* W2C(121) (#60): r²SCAN work function Φ 4.80 eV [observed: W2C (phase not stated): work function = 4.58 eV (thermionic emission)]
* IrRu3YLa(10-10) (#164): PBE work function Φ 2.90 eV
* CuBaLiGe(101) (#11): PBE work function Φ 2.14 eV
* ZnPdLa2(331) (#225): r²SCAN work function Φ 2.70 eV
* tetragonal ZrH2(101): r²SCAN+rVV10 work function Φ 3.79 eV
* Cs2Lu6In9 (Cmmm), (001) surface: PBE work function Φ 1.36 eV
* ThCr2Si2-type Pd2BaAs2(101) (#139): r²SCAN work function Φ 4.40 eV
* GaIrHo(112) (#62): r²SCAN work function Φ 3.75 eV
* face-centered cubic Pb(331): PBE work function Φ 3.69 eV [observed: Pb (Fm-3m): work function = 4 eV (photoelectric)]
* 1T-NiTe2(0001), no spin: PBE work function Φ 4.55 eV [observed: work function = 4.5 eV (single crystal, (0001) face, 300 K, low-energy cutoff in two-photon photoemission)]
* Ni3GaTe2 (P63/mmc), (0001) surface, no spin: r²SCAN work function Φ 4.38 eV
* CdPt(101) (#123): PBE work function Φ 4.67 eV